Simulation summary

1. LiScZrO4 [Imma]: r2SCAN computed band gap 4.07 eV
2. anhydrous potassium alum [P-3, no. 147]: HSE06 computed band gap 7.94 eV
3. potassium tetrafluoroargentate [I4/mcm, no. 140]: G0W0 with spin-orbit coupling computed band gap 5.83 eV
4. manganous ferrite [Pmn21, no. 31]: r2SCAN+U computed band gap 2.56 eV; vs observed: MnFe2O4 (Fd-3m): optical gap 1.5 eV (nanostructure, 6 nm, diffuse reflectance)
5. PPaS [P4/nmm, no. 129]: r2SCAN+rVV10 computed band gap 0.00 eV
6. KMnSe2 [I-4m2, no. 119]: PBE computed band gap 0.00 eV
7. BaI8 [C2/m, no. 12]: PBE computed band gap 1.65 eV
8. TlPaOBr4 [C2/m]: HSE06 computed band gap 3.31 eV
9. trisodium phosphide [Fm-3m, no. 225]: evGW0 computed band gap 2.07 eV
10. CaN4Si2Sr [Pc, no. 7]: HSE06 computed band gap 4.44 eV
11. CoPa2O6 [Immm]: r2SCAN+U computed band gap 3.07 eV
12. K3P5Ru4 [P21/m, no. 11]: r2SCAN+rVV10 computed band gap 0.00 eV
13. Ge2InY2 [P4/mbm, no. 127]: PBE computed band gap 0.00 eV
14. LiScSiO4 [Cmcm]: DD-r2SCANH computed band gap 6.90 eV
15. C15Th2 [C2/m, no. 12], without spin polarization: r2SCAN+rVV10 computed band gap 0.00 eV
16. B2 strontium monosulfide: HSE06 with spin-orbit coupling computed band gap 2.70 eV; vs observed: SrS (rock salt, Fm-3m): band gap 4.3 eV (indirect)
17. LiZnAuS2 [Pccm]: HSE06 computed band gap 2.75 eV
18. Fe2O5Sr2 [Cmmm, no. 65]: r2SCAN+U computed band gap 2.45 eV; vs observed: Fe2O5Sr2 (Ima2): band gap 2.0 eV (film, optical transmission edge)
19. tetradymite-type Bi2SeTe2 [R-3m, no. 166]: HSE06 computed band gap 0.76 eV; vs observed: band gap 0.28 eV (kawazulite, rhombohedral tetradymite-type, 295 K, infrared transmission)
20. NSbTh [I41/amd, no. 141]: HSE06 computed band gap 0.00 eV
21. GeILa [P-3m1, no. 164]: r2SCAN+rVV10 computed band gap 0.00 eV
22. BCLu3 [Pm-3m, no. 221]: r2SCAN computed band gap 0.00 eV
23. LiS6ScZr2 [P-31m, no. 162]: HSE06 computed band gap 1.91 eV
24. BaBr6Te [R-3, no. 148]: rev-vdW-DF2 computed band gap 1.74 eV